Simulation summary

crystal & symmetry & case & functional & remark & mean electron mass [electron masses] & experiment \\
\hline
ordered Mg$_{0.5}$Zn$_{0.5}$O & P$\bar{4}$m2 & -0.8% (100) biaxial strain & PBE & - & 0.26 & - \\
TiSiC$_{2}$ & P3m1 & - & TPSS & doubtful & 0.27 & - \\
LaYO3 & P3m1 & at 1.5 GPa & PBEsol & - & 0.97 & - \\
NaInO2 & P63/mmc & - & PBEsol & - & 0.24 & - \\
CdTe & - & - & PBEsol & - & 0.05 & electron mass = 0.096 m_e \\
O3-NaScO2 & R-3m & - & PW91 & - & 1.20 & - \\
AgNO$_{3}$ & R$\bar{3}$c & - & LDA & doubtful & 2.40 & - \\
CaMg$_{2}$P$_{2}$ & P$\bar{3}$m1 & - & LDA & - & 0.39 & - \\
wurtzite GeC & - & under 3 GPa & WC & - & 0.33 & - \\
ZnSiN$_{2}$ & R3m & +0.75% (0001) biaxial strain & r2SCAN+D4 & - & 0.25 & - \\
MgO & - & - & r2SCAN+D4 & - & 0.37 & - \\
Li3Sb & Fm-3m & - & PBEsol & - & 0.37 & - \\
c-BN & - & +0.5% (111) biaxial strain & r2SCAN & - & 0.38 & - \\
AlAs & - & (110)-plane biaxial strain: -2.4%, cell clamped out of plane & r2SCAN & doubtful: the result may have an error that comes from the set-up or the analysis & 0.32 & unstrained AlAs (F-43m): electron mass = 0.71 m_e (density-of-states, X minimum) \\
B3 BeS & - & under 6 GPa & PBE+D4 & - & 0.35 & - \\
cubic BaF2 & Fm-3m & at 10 GPa & PBEsol+D3(BJ) & - & 0.47 & - \\
alpha-GeTe & - & -1% (0001) biaxial strain & PBEsol & doubtful: the gap is so narrow that the bands may be inverted & 0.08 & - \\
ScYGaN$_{3}$ & P3m1 & - & PBE & - & 0.36 & - \\
monoclinic ZrO$_{2}$ & P2$_{1}$/c & - & TASK & - & 1.48 & - \\
Rb2AgBiCl6 & Fm-3m & - & r2SCAN & - & 0.38 & - \\
CaZn$_{3}$O$_{4}$ & P$\bar{4}$3m & - & PBE+D3(BJ) & - & 0.25 & - \\
ordered Mg$_{0.5}$Hg$_{0.5}$S & P$\bar{4}$m2 & uniaxially strained by -1% along [001] & PBEsol & - & 0.14 & - \\
T2-MgAl$_{2}$C$_{2}$ & - & uniaxially strained by +2% along [11$\bar{2}$0] & PBE & - & 0.36 & - \\
3C-SiC & - & uniaxially strained by -2% along [110] & rSCAN & - & 0.29 & unstrained SiC (zincblende, F-43m): electron mass = 0.31 m_e \\